| Crystal | Space group | Case | Functional | Remark | Result | experiment |
|---|---|---|---|---|---|---|
| orthorhombic CsPt2Zn | Cmmm | - | GGA-PBE | - | net magnetic moment 0.0 μB/atom | - |
| CHA zeolite SiO2 with 9 bridging S atoms | - | - | PBE-D3 | - | refractive index 1.593; static permittivity 3.97; density 1.72 g/cm³ | - |
| tetragonal Th2Ir2Pb | P4/mbm | - | r2SCAN meta-GGA | - | volume 24 Å³/atom | - |
| rhombohedral BAs | R3m | - | r2SCAN meta-GGA | - | volume 14 Å³/atom | BAs (F-43m): volume = 13.63 Å³/atom (diffraction) |
| tetragonal Hf2Hg | I4/mmm | - | r2SCAN+rVV10 | - | formation energy -0.2 eV/atom | - |
| monoclinic KCuNb2O6 | C2/m | spin-unpolarized | r2SCAN meta-GGA | - | calculated band gap 2.0 eV | - |
| bridgmanite (MgSiO3) | - | - | r2SCAN meta-GGA | - | net magnetic moment 0.0 μB/atom | - |
| trigonal Zn3WCl12 | P-31m | - | rev-vdW-DF2 | - | volume 23 Å³/atom | - |
| 33% ZnTe-alloyed ZnSe:As (N_As = 10^17 cm⁻³, T_growth = 800 °C, anion share = 0.5) | - | - | HSE (33% exact exchange) defect and phase energies in mass action | - | log10 of the solubility per cm³ 17.27; supersaturation -0.0974 eV | - |
| antiperovskite La3InC | - | - | GGA-PBE | - | calculated band gap 0.0 eV | - |
| 10% InP-alloyed GaP:Be (N_Be = 10^19.1 cm⁻³, T_growth = 1000 °C, anion share = 0.45) | - | - | r2SCAN | in holes, at the solubility limit | log10 of the doping limit per cm³ 20.17 | - |
| orthorhombic CaAu12Pb3Bi2(031) slab | Imm2 | - | r2SCAN meta-GGA | perhaps lowered by a distortion | surface energy 0.7 J/m2 | - |
| monoclinic Ag2ZnTiO4 | C2/m | - | G0W0 from r2SCAN | - | calculated band gap by G0W0 2.41 eV | - |
| tetragonal Ba5B2O2N4 | I4/mmm | - | r2SCAN meta-GGA | - | volume 21 Å³/atom | - |
| Si: silicon with 3 B added and 2 Si removed, in charge state −1, structure 12c7f1 | - | - | PBEsol | - | energy from the start 0.84 eV | - |
| monoclinic KVTeO5 | P2_1/c | spin-unpolarized | r2SCAN meta-GGA | - | formation energy -2.0 eV/atom | - |